[HISS] Zr8Au [I4/mmm], (100) surface, 19.1 Å film: computed band gap = 0.00 eV
[HISS] Au₂V₃(110) slab [I4/mmm, #139], 6.5 Å film: computed band gap = 0.00 eV
[HSE06 hybrid DFT] HfLi₂K₂Se₄(010) slab [C2/m, #12], 8.0 Å film: computed band gap = 2.53 eV
[HSE06 hybrid DFT] HfCoSi3 [Cmmm], (100) surface, 7.6 Å film: computed band gap = 0.00 eV
[r2SCAN meta-GGA] GaLiK₂As₂(110) slab [Cmce, #64], 14.4 Å film: computed band gap = 1.30 eV
[HSEsol] CdCu₂SiS₂Te₂(110) slab [Fmm2, #42], 14.4 Å film: computed band gap = 1.53 eV
[DFT (PBEsol)] Ta3Mo [Immm]: computed band gap = 0.00 eV
[r2SCAN+SOC] Cu₄Au₅Mg(110) slab [P4/mmm, #123], 9.0 Å film: computed band gap = 0.00 eV
[HSE06 hybrid DFT] Rb4OBr2 [I4/mmm], (100) surface, 8.1 Å film: computed band gap = 1.48 eV
[HSE06 hybrid DFT] Zr₂S(11-20) slab [P-3m1, #164], 7.0 Å film: computed band gap = 0.00 eV
[HSE06 hybrid DFT] Ba6CaMg [I4/mmm], (100) surface, 6.4 Å film: computed band gap = 0.00 eV
[HSE06 hybrid DFT] AgCa₂(100) slab [I4/mmm, #139], 5.5 Å film: computed band gap = 0.00 eV
[DFT (PBEsol)] Ag₃Ti₂(110) slab [P4/nmm, #129], 9.4 Å film: computed band gap = 0.00 eV
[HSE06 hybrid DFT] Cu₂LaF₆ [C2/m, #12]: computed band gap = 0.00 eV
[HISS] α-sodium trioxovanadate(V) [C2/c, #15]: computed band gap = 5.76 eV [expt.: band gap = 3.1 eV (powder, 295 K, diffuse reflectance)]
[HSE12s] GaAu₄Hf [Cmmm, #65]: computed band gap = 0.00 eV